Simulation summary

DFT (PBE) predicts that InSc5N6 (P2/m, #10) has a volume of 12 Å³ per atom. PET-OMAD-S (machine-learned potential) predicts that AuInSn (Amm2) (-1% uniaxial strain along [001]) has a volume of 24 Å³ per atom. DFT (PBE) gives MoLiN2 (R3m, #160) a volume of 10 Å³ per atom. DFT (r2SCAN) predicts that ordered Sn0.375Si0.625 (P-43m, #215) has a volume of 25 Å³ per atom. DFT (PBEsol) gives ordered Hf0.75Zr0.25O2 (Amm2, #38) (-2% uniaxial strain along [001]) a volume of 11 Å³ per atom. DFT (PBEsol) gives W2MoSi6 (C222) (+2% biaxial strain in the (001) plane) a volume of 14 Å³ per atom. PET-MAD-S 1.6 (machine-learned potential) predicts that AlGa3O6 (Cm) (-1% uniaxial strain along [001]) has a volume of 10 Å³ per atom. DFT (LDA) gives GaBNP (P-6m2, #187) (-1% biaxial strain in the (0001) plane) a volume of 15 Å³ per atom. RPBE gives Zr2Ti3N5 (I4/mmm) a volume of 11 Å³ per atom. DFT (PBE) predicts that Ta5W2C7 (R-3m) (+1% uniaxial strain along [1-100]) has a volume of 11 Å³ per atom. GFN1-xTB (tight binding) predicts that ordered GaP0.25As0.75 (I-42m, #121) has a volume of 24 Å³ per atom. DFT (LDA) gives Cd3Se2Te (P3m1, #156) a volume of 29 Å³ per atom. LAK predicts that WTiC2 (R-3m) has a volume of 10 Å³ per atom. vdW-DF predicts that PdCuNiSn (F-43m) (at 7.5 GPa) has a volume of 15 Å³ per atom. DFT (r2SCAN) gives GeSiO4 (Cmmm) (at 6 GPa) a volume of 8 Å³ per atom. PBEsol+D3(BJ) gives ZB indium(III) arsenide (+1.2% biaxial strain in the (111) plane) a volume of 28 Å³ per atom. Measurements on unstrained InAs (F-43m) find a volume of 27.79 Å³/atom (diffraction). r²SCAN+rVV10 predicts that Ag2SiO3 (silver metasilicate) (Cmcm, #63) (remark: doubtful: it relaxed to a cell whose proportions differ from the given one's by over 8%) has a volume of 14 Å³ per atom. Experiment gives Ag2SiO3 (P212121) a volume of 13.35 Å³/atom (diffraction). PBE+D3(BJ) gives trigonal Se (P3221) a volume of 24 Å³ per atom. When it is measured, the volume is 26.10 Å³/atom (diffraction). DFT (LDA) predicts that ordered In0.25Al0.75N (Cm, #8) has a volume of 11 Å³ per atom. PBE+D3(BJ) predicts that Nb3VS4Se4 (P-3m1, #164) (-2% biaxial strain in the (0001) plane) has a volume of 18 Å³ per atom. AM05 predicts that WC-type niobium mononitride (at 12 GPa) has a volume of 10 Å³ per atom. Experimentally, NbN (P-6m2) at ambient pressure has a volume of 10.44 Å³/atom (diffraction). DFT (PBEsol) predicts that InScSi2O7 (C2/c, #15) has a volume of 12 Å³ per atom. DFT (PBEsol) predicts that C5SnN8 (I-4, #82) (at 3 GPa) has a volume of 9 Å³ per atom. DFT (r2SCAN) predicts that ordered Hg0.5Zn0.5S0.75Se0.25 (P3m1, #156) has a volume of 23 Å³ per atom.